First-principles data

Al2CrN3 in C2/m / PBE0 (remark: doubtful) / calculated band gap 3.14 eV
MnO in Cmc2_1, No. 36 / B3PW91 (remark: doubtful) / calculated band gap 2.28 eV [measured: MnO (Fm-3m): band gap = 4.1 eV (powder, O K-edge x-ray emission and absorption)]